First-principles data

cubic C (carbon) [Fd-3m, no. 227] / r2SCAN / lattice thermal conductivity at 300 K, averaged over x, y and z: 2339 W/(m·K) / orientation-averaged phonon thermal conductivity at 300 K for isotopically pure material: 3358 W/(m·K); vs observed: thermal conductivity = 2200 W/(m K) (300 K)